SrH2SiO4 [I-42d]
functional: r²SCAN
density: 3.55 g/cm³
energy above competing phases: 16 meV/atom
cohesive energy: 5.24 eV/atom

BaLuMgO2(BO3) [P4bm]
functional: HSE06
calculated least direct gap: 5.53 eV

MnNiZn [P4mm]
functional: PBE
calculated band gap: 0.0 eV

perovskite KCoF3 [Pm-3m]
functional: r²SCAN
volume: 13 Å³ per atom
observed: volume = 13.49 Å³/atom (diffraction)

MnCo4Be [P4/nmm]
functional: r²SCAN
largest atomic moment: 2.80 μB
magnetisation: 1.68 T
size of the spin polarisation at Fermi level: 35 %
lead of parallel spins over the best other order: 99 meV per magnetic atom

CaYMn2Si2 [P4mm]
functional: r²SCAN
volume: 20 Å³ per atom

MnFe6PtN2 [P4/mmm]
functional: r²SCAN
largest atomic moment: 3.10 μB
lead of parallel spins over the best other order: 32 meV per magnetic atom

NdZnPO [R-3m]
functional: HSE06
remark: 4f levels left out
calculated band gap: 1.9 eV